Computed values

* Hf3N4Y2 in #164: r2SCAN bulk modulus B_0 200 GPa
* (0 0 1)-oriented ordered In0.5Ga0.5Bi surface in #115: PBEsol E_vac − E_F 4.3 eV
* (1 0 2)-oriented CaSrTl surface in #62: PBEsol specific surface energy 0.6 J/m^2
* S3SbTl3 in #160: DD-r2SCANH with spin-orbit coupling minimum direct energy gap less the fundamental gap with the dielectric-dependent hybrid DD-r²SCANH 0.24 eV
* V2O3F in Cmcm: HSE06 cutoff MFP giving half of the total lattice thermal conductivity at 300 K by the BTE with the HSE06 hybrid functional 49.3 nm, Γ_4ph/Γ_total of heat-carrying modes (300 K, BTE, HSE06) 4.0 %, κ_L enhancement of the isotopically pure crystal over natural abundance at 300 K in HSE06 0.06 %
* Ti7TaN8 in Fm-3m: the Boltzmann equation for a metal (on r2SCAN's electron-phonon coupling, with PBEsol's spin-orbit correction) electron mean free path λ at 300 K (r2SCAN, with any SOC correction) 2.9 nm, resistivity due to electron-phonon scattering at 300 K 21.50 μΩ cm, r2SCAN resistivity of a square wire of width 8 nm at 300 K, including any spin-orbit correction 26.0 μΩ cm, electron transport relaxation time τ_tr at 300 K (Drude model, r2SCAN, incl. any SOC correction) 3.8 fs, ρ_max/ρ_min over directions (r2SCAN, SOC-corrected where applicable) 1.00, lowest principal value of ρ_e-ph at 300 K from r2SCAN with any correction for spin-orbit interaction 21.50 μΩ cm
* Li3MgAu2 in P-3m1, (0001) surface: r2SCAN specific surface energy 0.6 J/m^2
* ilmenite NiTiO3 in R-3: r2SCAN+U mean atomic volume 10 A^3/atom; vs expt.: volume 10.11 Å³/atom (diffraction)
* AgNbS2 in #186, gap: own, wavelength: 365, period: 100, width: 30, height: 150: Meep, on r2SCAN+rVV10 polarization extinction ratio (PER) of the wire grid at 365 nm 23.3 dB, TM transmittance of the wire-grid polarizer at 365 nm 68 %
* (2 0 -3)-oriented Sb3Se4 surface in #12: r2SCAN+rVV10 specific surface energy 0.2 J/m^2
* sudburyite (palladium antimonide) in #194: PBEsol magnetic moment 0.0 μB per atom
* (1 1 -1)-oriented C2N3Zr8 surface in #12: r2SCAN E_vac − E_F 3.3 eV
* AuCu3-type Pb3Pu: r2SCAN ρ 12.50 g/cm3, energy relative to the most stable decomposition products -73 meV atom⁻¹, atomization energy per atom 3.28 eV atom⁻¹, D(E_F) 1.18 per eV per atom; vs expt.: density 12.86 g/cm³ (probably ordered AuCu3 type, X-ray)
* Sr3SiO5 in P63mc: r2SCAN modulus of rigidity (G) 44 GPa, tensile modulus 113 GPa
* CaPtTeO6 in P312: Boltzmann equation in r2SCAN coherence fraction κ_C/(κ_P + κ_C) at 300 K from r2SCAN BTE calculations 1.05 %, ratio of maximum to minimum directional lattice thermal conductivity at 300 K from the Boltzmann transport equation with the r2SCAN functional 3.53, minimum over directions of the lattice thermal conductivity κ_l at 300 K from r2SCAN Boltzmann transport 5.35 W/m·K, average phonon linewidth-to-frequency ratio at 300 K from the Boltzmann transport equation with r2SCAN 0.70 %, mean phonon thermal conductivity at 300 K calculated with the r2SCAN functional 14.38 W/m·K
* Ge3Ti3V2 in #193: r2SCAN ρ 6.35 g/cm3, energy relative to the most stable decomposition products -29 meV atom⁻¹, atomization energy per atom 5.06 eV atom⁻¹, D(E_F) 0.43 per eV per atom